Compound, Symmetry, Case, Theory, Remark, Result, measured
WRu2Zn, Fm-3m, at 10 GPa, vdW-DF3-opt1, without LO-TO splitting, ω_max(Γ) 259 cm⁻¹, -
Al3 In1 P3 Sb1, P3m1, -, SevenNet-0 (machine-learned potential), -, wavenumber of the lowest-lying optical phonon at the Brillouin zone centre (negative if imaginary) 47.86 cm⁻¹, -
In2 Pt1, Fm-3m, -, r2SCAN+SOC, -, cell volume per atom 22 Å³ per atom, volume 21.48 Å³/atom (diffraction)
Ba1 O2 Zn1, P3_121, -3.6% strain applied along the [0001] axis, HSE06, -, computed lowest direct band-gap energy E_dir 4.106 eV, -